Calculated properties

BEEF-vdW gives tetragonal Co2 Ru1 Ta1 (P4/mmm, #123) ([100] axis strained uniaxially by +2.4%) a density of states within about 0.2 eV of the Fermi level of 1.086 states/eV per atom, a mean Fermi velocity of 3.055 10⁵ m/s, an energy relative to the unstrained cell of 4.505 meV/atom and a uniaxial stress, positive in tension of 4.707 GPa.

OFR2 predicts that Ti4MoWNi2 (P4/mmm) has a density of states within about 0.2 eV of the Fermi level of 0.930 states/eV per atom.

DFT-PBEsol predicts that orthorhombic Rh5 Ta3 (Cmmm, #65) (+1.2% (010) biaxial strain) has a density of states within about 0.2 eV of the Fermi level of 0.866 states/eV per atom, an energy relative to the unstrained cell of 4.926 meV/atom and a mean in-plane stress, positive in tension of 4.283 GPa.

DFT-HSE06 predicts that hcp Ru (P63/mmc) (+3.38% shear strain between [1-100] and [0001]) has a density of states within about 0.2 eV of the Fermi level of 0.606 states/eV per atom and a mean Fermi velocity of 8.944 10⁵ m/s.

DFT-r2SCAN predicts that AgZnBi (C2/m) (+2.4% biaxial strain in the (010) plane) has a density of states within about 0.2 eV of the Fermi level of 0.248 states/eV per atom, an energy relative to the unstrained cell of 5.562 meV/atom and a mean in-plane stress, positive in tension of 1.535 GPa.

DFT-r2SCAN predicts that orthorhombic F7 K1 Ti2 (Cmmm, #65) has a density of states within about 0.2 eV of the Fermi level of 0.294 states/eV per atom, a spin polarisation near the Fermi level of 100 % and a largest spin moment on one atom of 0.803 μB.

DFT-r2SCAN predicts that trigonal Hf3 Sn2 Ta1 (P-3m1, #164) has a density of states within about 0.2 eV of the Fermi level of 0.456 states/eV per atom, a shear modulus (Hill average) of 45.49 GPa, a Young's modulus (Hill average) of 122.7 GPa, an elastic constant C11 of 209.4 GPa, an elastic constant C12 of 112.6 GPa and an elastic constant C13 of 81.34 GPa.

DFT-PBEsol gives cubic Hf1 Pd7 (Fm-3m, #225) (at 1.5 gigapascals) a density of states within about 0.2 eV of the Fermi level of 0.894 states/eV per atom.

DFT-HSE06 predicts that cubic Ag2 B1 Pd6 (Fm-3m, #225) has a density of states within about 0.2 eV of the Fermi level of 0.236 states/eV per atom.

WC predicts that cubic In6 Mg2 N1 (Fm-3m, #225) (remark: doubtful) has a density of states within about 0.2 eV of the Fermi level of 0.328 states/eV per atom.

MGGAC predicts that hexagonal C2 Mn1 W1 (P6_3/mmc, #194) (lattice fixed to that of MnWN2) has a density of states within about 0.2 eV of the Fermi level of 0.325 states/eV per atom and a largest spin moment on one atom of 2.907 μB.

DFT-PBEsol predicts that trigonal Bi1 Co2 Cu2 In1 (P3m1, #156) has a density of states within about 0.2 eV of the Fermi level of 0.919 states/eV per atom, a spin polarisation near the Fermi level of -40.81 % and a largest spin moment on one atom of 0.690 μB.

AM05 gives orthorhombic Mo3 Pt5 (Pmm2, #25) a density of states within about 0.2 eV of the Fermi level of 0.894 states/eV per atom.

DFT (LDA) gives monoclinic As4 Ca3 Hg2 (C2/m, #12) a density of states within about 0.2 eV of the Fermi level of 0.134 states/eV per atom.

WC predicts that cubic C1 In1 Lu3 (Pm-3m, #221) (+1.6% (110) biaxial strain) has a density of states within about 0.2 eV of the Fermi level of 0.136 states/eV per atom, an energy relative to the unstrained cell of 6.614 meV/atom and a mean in-plane stress, positive in tension of 3.348 GPa.

PBEsol+SOC predicts that B2 NiMn ([001] axis strained uniaxially by +2%) has a density of states within about 0.2 eV of the Fermi level of 0.747 states/eV per atom, a largest spin moment on one atom of 3.423 μB and a largest orbital moment on one atom, in size of 0.048 μB.

DFT-PBEsol predicts that tetragonal Ag1 Al1 La1 Pb2 (I-4m2, #119) has a density of states within about 0.2 eV of the Fermi level of 0.383 states/eV per atom.

DFT-PBEsol predicts that Ir7Hg (Fm-3m) (on the lattice of Ir7In) (remark: doubtful) has a density of states within about 0.2 eV of the Fermi level of 1.032 states/eV per atom.

DFT-HSE06 predicts that orthorhombic Ag1 Al4 Co1 Ru3 (Fmm2, #42) (+1.2% (001) biaxial strain) (remark: doubtful: the average over energy may be far from the value at the Fermi level itself, and can even change the other way) has a density of states within about 0.2 eV of the Fermi level of 0.279 states/eV per atom.

DFT-PBEsol gives tetragonal B2 Co1 Ir1 Sc1 (I-4m2, #119) a density of states within about 0.2 eV of the Fermi level of 0.503 states/eV per atom, a shear modulus (Hill average) of 125.4 GPa, a Young's modulus (Hill average) of 316.1 GPa, an elastic constant C11 of 359.1 GPa, an elastic constant C12 of 165.3 GPa and an elastic constant C13 of 149.8 GPa.

PBEsol+SOC predicts that hexagonal Ba1 Cu2 Rh3 (P6/mmm, #191) has a density of states within about 0.2 eV of the Fermi level of 1.278 states/eV per atom.

DFT-r2SCAN predicts that tetragonal Fe5 Ni2 Pd1 Pt2 (P4/mmm, #123) (+2.4% equibiaxial strain in (100), other strain components zero) has a density of states within about 0.2 eV of the Fermi level of 0.654 states/eV per atom, a spin polarisation near the Fermi level of -56.53 % and a largest spin moment on one atom of 3.174 μB.

As measured, unstrained Fe3 Sn2 (R-3m) has an ordered moment of 2.1 μB (single crystal, for Fe, 5 K, saturation magnetization per Fe). mBEEF gives rhombohedral Fe3 Sn2 (R-3m, #166) (-3% (0001) biaxial strain) a density of states within about 0.2 eV of the Fermi level of 0.394 states/eV per atom, a spin polarisation near the Fermi level of -7.79 % and a largest spin moment on one atom of 2.282 μB.

r2SCAN-L gives hexagonal Ag1 As2 Au1 Ca2 (P-6m2, #187) a density of states within about 0.2 eV of the Fermi level of 0.024 states/eV per atom.